tetragonal AgRu3 in P4/mmm was studied in DFT (PBEsol), where its atomic volume equals 14 Å³/atom. Within DFT (PBEsol), tetragonal Fe4CrB2Si in I4/mcm is found to have an atomic volume of 10 Å³/atom. AsP3Nb4O16 in P1 was studied in DFT (PBEsol), where its atomic volume equals 13 Å³/atom. GaSb was studied in DFT (PBE), where its atomic volume equals 30 Å³/atom. When HfGeTe4 (Cmc21) is measured, the volume is 29.03 Å³/atom (290 K, diffraction). orthorhombic HfGeTe4 in Cmc21 was studied in rev-vdW-DF2, where its atomic volume equals 30 Å³/atom. In the lab, MnSeO3 (Pnma) shows a volume of 12.33 Å³/atom (diffraction). Within PET-OMat-S (machine-learned potential), MnSeO3 in Pnma (remark: not the ground state) is found to have an atomic volume of 13 Å³/atom. monoclinic TaScO4 in C2/m was studied in MACE-MPA-0 (machine-learned potential), where its atomic volume equals 14 Å³/atom. rhombohedral NbTaK2O6 in R3m was studied in DFT (PBEsol), where its atomic volume equals 13 Å³/atom. Within PET-MAD-S 1.6 (machine-learned potential), trigonal Mg8CaSr3 in P3m1 is found to have an atomic volume of 31 Å³/atom. Within PET-MAD-S 1.6 (machine-learned potential), SnGe3HfSiN8 in Pm is found to have an atomic volume of 13 Å³/atom. Within PET-OMAD-S+D3(BJ) (machine-learned potential), triclinic SnZnCu2SeS3 in P1 is found to have an atomic volume of 20 Å³/atom. monoclinic HfGe2Si3N8 in Pm was studied in DFT (PBEsol), where its atomic volume equals 12 Å³/atom. As measured, FeNi (P4/mmm) has a volume of 11.49 Å³/atom (diffraction). Within EAM (force field), orthorhombic FeNi in Pmma is found to have an atomic volume of 11 Å³/atom. Within DFT (PBE), orthorhombic Si2GeO6 in C222 is found to have an atomic volume of 15 Å³/atom. Within PET-MAD-S 1.6 (machine-learned potential), orthorhombic PtIrGeSi in Pmn21 is found to have an atomic volume of 15 Å³/atom. As measured, LaPO4 (P21/c) has a volume of 12.66 Å³/atom (diffraction). LaPO4 in I41/amd was studied in DFT (PBE), where its atomic volume equals 14 Å³/atom. monoclinic ZnMg3Si4O12 in C2 was studied in MACE-MPA-0 (machine-learned potential), where its atomic volume equals 11 Å³/atom. ZrMoIr2Si2 in Pmn21 was studied in DFT (r2SCAN), where its atomic volume equals 15 Å³/atom. rhombohedral ZnGaInO4 in R3m was studied in PET-MAD-S 1.6 (machine-learned potential), where its atomic volume equals 12 Å³/atom. GaAlP2 in Pmc21 was studied in PET-OMat-S (machine-learned potential), where its atomic volume equals 21 Å³/atom. monoclinic TiHfO4 in C2/m was studied in MACE-MPA-0 (machine-learned potential), where its atomic volume equals 13 Å³/atom. Within PET-OMat-S (machine-learned potential), TiRuO4 in Cmmm is found to have an atomic volume of 11 Å³/atom. Within DFT (PBEsol), orthorhombic SnZnMgSe4 in Aem2 is found to have an atomic volume of 26 Å³/atom. Within DFT-LDA, rhombohedral Ir9Ce2La in R3m is found to have an atomic volume of 18 Å³/atom. Experimentally, Bi2O2Se (I4/mmm) has a volume of 18.49 Å³/atom (diffraction). tetragonal Bi2O2Se in I4/mmm was studied in SevenNet-l3i5 (machine-learned potential), where its atomic volume equals 19 Å³/atom. Within PET-OMat-S (machine-learned potential), monoclinic GaInSc2Y4N8 in Cm is found to have an atomic volume of 13 Å³/atom. Within DFT (PBEsol), zinc-blende SiGe in F-43m is found to have an atomic volume of 21 Å³/atom. Measurements on SiO2 (P43212) find a volume of 13.22 Å³/atom (293 K, diffraction). Within Vashishta (force field), keatite (SiO2) is found to have an atomic volume of 14 Å³/atom. As measured, Sb (R-3m) has a volume of 29.96 Å³/atom (4 K, diffraction). Within PET-OMAD-S (machine-learned potential), rhombohedral Sb is found to have an atomic volume of 30 Å³/atom. Within DFT (PBE), rhombohedral GaIn3O6 in R3 is found to have an atomic volume of 12 Å³/atom. Within MACE-MPA-0+D3(BJ) (machine-learned potential), Ba2ZrTiO6 in Fm-3m is found to have an atomic volume of 14 Å³/atom. When AlH3 (Pnnm) is measured, the volume is 9.52 Å³/atom (293 K, diffraction). Within MACE-MPA-0 (machine-learned potential), AlH3 in Pnnm is found to have an atomic volume of 10 Å³/atom.